{"formula": "NaLiTaNbO₆", "sg": "R3, no. 146", "case": "+1% biaxial strain parallel to (101̄0)", "xc": "PET-OMAD-S (machine-learned potential)", "average volume per atom [Å^3/atom]": 11.5}
{"formula": "PbTe", "sg": "P6₃/mmc, no. 194", "case": "-4.5% biaxial strain parallel to (0001)", "xc": "GFN1-xTB (tight binding)", "average volume per atom [Å^3/atom]": 29.0, "observed": "unstrained PbTe (Fm-3m): volume = 33.90 Å³/atom (diffraction)"}